ZrSe2 (zirconium diselenide) in Pca2_1 by GFN1-xTB (tight binding) → volume 23 Å³/atom
B1 In1 Sb2 in R3m by PET-MAD-S 1.6 (machine-learned potential) → volume 26 Å³/atom
Hf2 K1 La1 O6 in Pmm2 by SevenNet-0 (machine-learned potential) → volume 14 Å³/atom
K2PbClF6 in Fm-3m by r²SCAN → volume 21 Å³/atom
Mn (manganese) in Im-3m, at 3 GPa by MEAM (force field) → volume 12 Å³/atom [expt.: Mn (I-43m) at ambient pressure: volume = 12.21 Å³/atom (298 K, diffraction)]
ordered Hf0.5Zr0.5VSiGe in Pmm2, -0.75% uniaxial strain along [001] by PBEsol → volume 16 Å³/atom
Co2 O5 Sr2 in P4/mmm by PBE → volume 12 Å³/atom [expt.: Co2 O5 Sr2 (Ima2): volume = 13.36 Å³/atom (diffraction)]
D023 hafnium trialuminide, +2% biaxial strain in the (110) plane by r²SCAN → volume 17 Å³/atom
B1 In3 N4 in Pm by PET-MAD-S 1.6 (machine-learned potential) → volume 13 Å³/atom
Fe1 Ru2 V1 in Fm-3m by SevenNet-l3i5 (machine-learned potential) → volume 14 Å³/atom
TiTaRu2 in P4/mmm by MACE-MPA-0 (machine-learned potential) → volume 15 Å³/atom
Au5 Sr1 in P6/mmm by PBE → volume 22 Å³/atom [expt.: volume = 21.10 Å³/atom (diffraction)]
ordered Ga0.6Al0.4As0.8Sb0.2 in R3m, +1.6% biaxial strain in the (0001) plane by GFN1-xTB (tight binding) → volume 24 Å³/atom
Pb3 Pt4 Si3 in P-6m2 by PBE → volume 22 Å³/atom
tetragonal tungsten disilicide in I4/mmm, -1.2% biaxial strain in the (001) plane by PET-MAD-S 1.6 (machine-learned potential) → volume 13 Å³/atom [expt.: unstrained WSi2 (I4/mmm): volume = 13.48 Å³/atom (diffraction)]
As1 Ga6 Sb5 in Cm, -1% biaxial strain in the (001) plane by PET-MAD-S 1.6 (machine-learned potential) → volume 27 Å³/atom